| Formula | Symmetry | System | Theory | Calculated band gap [eV] | experimental value |
|---|---|---|---|---|---|
| Cu2HgSCl2 | #12 | - | HSE06 hybrid DFT | 2.0 | - |
| ordered Sn0.5Ge0.5Te | #160 | - | HSE06 hybrid DFT | 0.6 | - |
| ThICl3 | I212121 | start: HSE06 | GW (G₀W₀@HSE06) | 5.4 | - |
| HfO2 | Pca21 | - | PBE0 | 6.8 | HfO2 (P21/c): band gap 5.9 eV |